Calculated properties

r2SCAN gives ZrNbTaHfO8 (Cmm2) (+3% uniaxial strain along [100]) (remark: doubtful) a mean density of states in a window of roughly ±0.4 eV centred on EF of 0.482 states/eV per atom. GFN1-xTB (tight binding) predicts that GaAl4P4Sb (Cm) (-3% biaxial strain in the (001) plane) has a volume per atom of 21.5 Å³/atom. LDA predicts that rock-salt SnS has a theoretical bandgap energy of 0.00 eV. When SnS (Pnma) is measured, the band gap is 1.01 eV (powder, diffuse reflectance spectroscopy). PBEsol gives V2BiTaO10 (P4) a heat of formation of -2.08 eV per atom. CHGNet 0.3.0 (machine-learned potential) predicts that PbCdSSe (R3m) (-0.8% biaxial strain in the (0001) plane) has a volume per atom of 25.2 Å³/atom. rev-vdW-DF2 predicts that Sc2Ge2S5 (P-3m1) has a crystallographic density Dx of 3.533 g/cm3, an average distance from each atom to its closest neighbor of 2.596 Å, an a of 3.761 Å, a length of lattice vector c of 15.18 Å and an average distance from the S site to its first coordination shell of 2.654 Å. PET-OMat-S (machine-learned potential) predicts that PdPtTe2Se2 (P2/m) has a wavenumber of the lowest-lying optical phonon at the Brillouin zone centre (negative if imaginary) of 78.72 cm^-1. HSE06@PBE predicts that a freestanding sheet of ZrSe2 (+6% uniaxial strain in its plane, at right angles to a shortest lattice vector, other dimensions held) has a CBM depth below vacuum of 4.63 eV. PBE gives Al3NAs2 (I-4m2) an isotropic shear modulus μ (Hill approximation) of 47.89 GPa, a Young's modulus E in the Hill approximation of 121.9 GPa, an elastic modulus C11 of 169.8 GPa, an elastic modulus C12 of 49.23 GPa and an elastic modulus C13 of 66.53 GPa. PBE+U gives Ba3CoRuO6 (C2/c) a largest atomic spin magnetic moment of 2.690 Bohr magnetons. SevenNet-0 (machine-learned potential) gives ordered Hf0.5Zr0.5O2 (I41/a) a volume per atom of 11.5 Å³/atom. PBEsol predicts that ordered CoGe0.25Si0.75 (R3) (+1% uniaxial strain along [0001]) has an average strain perpendicular to the loading direction of -0.281 %. PET-OMat-S (machine-learned potential) predicts that AlNiRuTi (P4mm) has an elastic modulus C44 of 78.39 GPa, a ν_VRH of 0.288, an aggregate compressional wave velocity VP of 6.401 km s⁻¹, an isotropic aggregate VS of 3.493 km s⁻¹ and an elastic Debye temperature θD of 486.3 K. PBEsol predicts that MgCrPBr (Pmm2) has a longest Mg bond length in the first coordination shell of 2.689 Å. WC predicts that AlCu2Ag (F-43m) (at 1.5 GPa) has a volume per atom of 13.4 Å³/atom. MACE-MPA-0 (machine-learned potential) predicts that TeMoO6 (P4/mmm) has a bulk modulus B of 165 GPa.